Benchmark for cubic double perovskite Ba2FeMoO6

Volume: calculated: mBEEF 13.24 Å³/atom; PET-OMat-S (machine-learned potential) 13.94 Å³/atom; DFT (PBE) 13.44 Å³/atom; r2SCAN meta-GGA 13.12 Å³/atom; DFT (PBEsol) 12.95 Å³/atom; RPBE 13.85 Å³/atom; SevenNet-0 (machine-learned potential) 14.05 Å³/atom; r2SCAN+U 13.47 Å³/atom; PBE+U 13.44 Å³/atom; MACE-MPA-0 (machine-learned potential) 13.82 Å³/atom | expt.: 13.13 Å³/atom (diffraction)
Lattice constant a: calculated: r2SCAN meta-GGA 8.069 Å; DFT (PBE) 8.131 Å; DFT (PBEsol) 8.043 Å; PBE+U 8.131 Å | expt.: 8.073 Å (double perovskite, polycrystal); 8.07 Å (cubic double perovskite)
Net moment: calculated: r2SCAN+U 0 μB/atom; SCAN 0.4 μB/atom; LDA+U 0.4 μB/atom; RPBE 0.4 μB/atom; HSEsol 0.4 μB/atom; DFT (PBEsol) 0.4 μB/atom; DFT (PBE) 0.4 μB/atom; LDA (VWN) 0.4 μB/atom; r2SCAN+rVV10 0.4 μB/atom; DFT-LDA 0.4 μB/atom; WC 0.4 μB/atom; r2SCAN+SOC 0.4 μB/atom; r2SCAN meta-GGA 0.4 μB/atom; rSCAN 0.4 μB/atom | expt.: 0.39 μB/atom (give or take 0.1, with Fe on 1.5% of the Mo sites, at 5 K, by SQUID magnetometry, on a polycrystal); 0.36 μB (saturation moment per atom, powder, SQUID magnetometry); 0.372 μB (saturation moment per atom, polycrystal, 10 K, SQUID magnetometry)